{"formula": "O4 Ru1 Ta1", "sg": "Pmmm", "xc": "PET-OMat-S (machine-learned potential)", "volume [Å³ per atom]": 11}
{"formula": "I1 Na1", "sg": "P6₃/mmc", "xc": "LDA", "calculated band gap [eV]": 3.3, "measured": "I1 Na1 (Fm-3m): optical gap 5.6 eV (lowest absorption peak)"}
{"formula": "HgGeSe2", "sg": "Pmn21", "case": "+1.2% biaxial strain in the (001) plane", "xc": "HSE06", "remark": "doubtful", "calculated band gap [eV]": 1.0}
{"formula": "Bi1 P1 Se1 Te2", "sg": "R3m", "xc": "PET-MAD-S 1.6+D3(BJ) (machine-learned potential)", "volume [Å³ per atom]": 28}
{"formula": "4H-ZnS", "case": "initialized in the P63mc phase", "xc": "PBE+D3(BJ)", "energy relative to the R3m structure [meV/atom]": 0.38}
{"formula": "Ag1 Er1 Ni4", "sg": "F-43m", "case": "-1% (001) biaxial strain", "xc": "r2SCAN", "remark": "doubtful", "magnetic moment [μB per atom]": 0.7}
{"formula": "Ag1 In1 Na2 O2", "sg": "I4mm", "xc": "r²SCAN+D4", "calculated band gap [eV]": 0.0}
{"formula": "Cr1 Nb2 O7", "sg": "Cm", "xc": "r2SCAN", "calculated gap between filled and empty bands at the mesh's k-points, which can be wider than the band gap (0 if under 0.1 eV) [eV]": 0.44}
{"formula": "Na2 Te1", "sg": "P6₃/mmc", "xc": "HSE06", "calculated smallest direct gap [eV]": 1.672}
{"formula": "breithauptite (NiSb)", "sg": "P6₃/mmc", "xc": "MACE-MPA-0 (machine-learned potential)", "volume [Å³ per atom]": 18, "measured": "volume 17.22 Å³/atom (diffraction)"}
{"formula": "Li2 O6 Ti1 W1", "sg": "R3", "case": "-1.5% uniaxial deformation along [0001]", "xc": "PBE", "mean transverse strain [%]": 0.367}
{"formula": "Hf1 N3 Ti1 W1", "sg": "P3m1", "xc": "PET-OMAD-S (machine-learned potential)", "elastic constant C44 [GPa]": 181.5, "Poisson's ratio (Hill average)": 0.348, "longitudinal speed of sound in a polycrystal [km/s]": 5.861, "transverse speed of sound in a polycrystal [km/s]": 2.830, "elastic Debye temperature [K]": 436.2}